DFT results

Formula; Space group; Case; Theory; Remark; Result; measured
cubic aluminium arsenide; -; single point on the r2SCAN geometry; r2SCAN with independent particles and G0W0's gap; -; electronic part of the relative permittivity (ε_el) 7.68; electronic permittivity 8.16 (zincblende)
orthorhombic YNiC2; Amm2, #38; -; r2SCAN+D3; -; E_f -0.4 eV/atom; -
cotunnite-type SrH2; Pnma; -; rVV10; -; "lattice parameter a 6.340 Å; b lattice parameter 3.837 Å; c-axis length 7.305 Å"; a = 6.361, b = 3.857, c = 7.303 Å (293 K, diffraction, on the paper's own axes)
Fe2SiO4; Pnma; -; r2SCAN+rVV10; -; E_f -2.0 eV/atom; formation enthalpy -1479.4 kJ/mol, or -2.1904 eV/atom (fayalite, 298 K, calorimetry)
hexagonal CaMg2; P63/mmc, #194; -; SCAN; -; "lattice parameter a 6.227 Å; c-axis length 9.992 Å"; a = 6.225, c = 10.18 Å (hexagonal, X-ray diffraction)
tetragonal nickel tantalate; P42/mnm, #136; -; revPBE+D3; D3 may have made this false; spin moment at the Ni site 1.55 Bohr magnetons; ordered moment 1.6 μB (for Ni, 1.5 K, neutron powder diffraction)
cubic calcium titanium oxide; Pm-3m, #221; -; PBE+D3; -; E_f -3.2 eV/atom; CaTiO3 (Pnma): formation enthalpy -1660.6 kJ/mol (298 K)
rutile zinc difluoride; -; -; r2SCAN, Reuss's bound at 300 K; -; K_0 110 GPa; bulk modulus 105 GPa
tetragonal mercury indium selenide; I-4, #82; -; r2SCAN+rVV10; -; "lattice parameter a 5.877 Å; c-axis length 11.575 Å"; a = 5.764, c = 11.8 Å (defect chalcopyrite, 298 K)
orthorhombic Y-124; Cmmm, #65; -; HSEsol; -; E_f -1.8 eV/atom; -
rock-salt magnesium sulphide; Fm-3m, #225; -; MS2; -; K_0 82 GPa; bulk modulus 78.9 GPa (powder, high-pressure equation of state)
rock-salt sodium iodide; -; -; optB86b-vdW; -; K_0 17 GPa; bulk modulus 16.1 GPa (295 K, average of room-temperature measurements in Landolt-Börnstein)
monoclinic Ba3Sr2Ti5O15; C2/m, #12; -; PBE+D3; -; mean atomic volume 12 Å³/atom; -
Heusler Co2TiGa; -; -; revPBE; -; lattice parameter a 5.870 Å; a = 5.848 Å (L2_1)
EuB6; Pm-3m; -; BLYP; -; "elastic tensor component C33 413 GPa; elastic tensor component C44 65.6 GPa; elastic tensor component C66 65.6 GPa"; C44 60 GPa (single crystal, 200 K, ultrasonic)
cubic sodium hydride; Fm-3m, #225; -; OFR2; -; mean atomic volume 14 Å³/atom; volume 14.53 Å³/atom (diffraction)
FeGe2; I4/mcm; -; rVV10; in its own antiferromagnetic order; net magnetic moment μ 0.0 Bohr magnetons per atom; -
tetragonal copper(II) metaarsenite; P42/mbc, #135; -; DFT-r2SCAN; -; mean atomic volume 15 Å³/atom; volume 14.65 Å³/atom (diffraction)
PdIn; Pm-3m; -; DFT-r2SCAN; -; "shear sound velocity 1.81 km s⁻¹; T_Debye 230 K"; -
L12 TaRh3; Pm-3m; -; BEEF-vdW; -; net magnetic moment μ 0.0 Bohr magnetons per atom; -
Ruddlesden-Popper Sr2TiO4; I4/mmm; -; r2SCAN+rVV10; -; maximum Gamma-point phonon wavenumber with the LO-TO correction 742 cm^-1; -
cubic boron nitride; F-43m, #216; -; r2SCAN+D3; -; "elastic tensor component C33 831 GPa; elastic tensor component C44 476 GPa; elastic tensor component C66 476 GPa"; C44 480 GPa
rock-salt VO; Fm-3m; on the r2SCAN+U structure; PBE0; -; calculated VBM–CBM gap 3.9 eV; -
inverse spinel NiFe2O4; Imma; -; LAK; -; "spin moment at the Ni site 1.62 Bohr magnetons; spin moment at the Fe site 3.91 Bohr magnetons"; "NiFe2O4 (Fd-3m): ordered moment 2.22 μB (for Ni, octahedral site, neutron diffraction); NiFe2O4 (inverse spinel, Fd-3m): ordered moment 4.73 μB (for Fe, octahedral B site, neutron diffraction)"
orthorhombic NaSc(SeO3)2; Pnma, #62; -; B3LYP; -; mean atomic volume 15 Å³/atom; volume 14.24 Å³/atom (298 K, diffraction)
cubic YRh2; Fd-3m, #227; -; B3LYP; -; mean atomic volume 18 Å³/atom; volume 17.29 Å³/atom (diffraction)
hexagonal tungsten tetraboride; P63/mmc, #194; -; vdW-DF3-opt2; -; "lattice parameter a 2.947 Å; c-axis length 10.985 Å"; -
A15 triniobium aluminide; -; -; revTPSS; -; lattice parameter a 5.158 Å; a = 5.187 Å (Cr3Si type, as cast)
η-AuSn4; Ccce; -; DFT-PBEsol; -; "lattice parameter a 6.538 Å; b lattice parameter 11.707 Å; c-axis length 6.504 Å"; a = 6.547, b = 11.757, c = 6.496 Å (X-ray diffraction, on the paper's own axes)
pyrochlore yttrium dititanate; -; -; r2SCANh; -; mean atomic volume 12 Å³/atom; volume 11.70 Å³/atom (293 K, diffraction)
CuAu-I-type platinum manganese; -; -; B3LYP; -; mean atomic volume 16 Å³/atom; volume 14.66 Å³/atom (diffraction)
baghdadite (Ca3ZrSi2O9); -; -; r2SCAN+D3; -; ε(0) 11; static permittivity 10.6 (ceramic, at microwave frequency)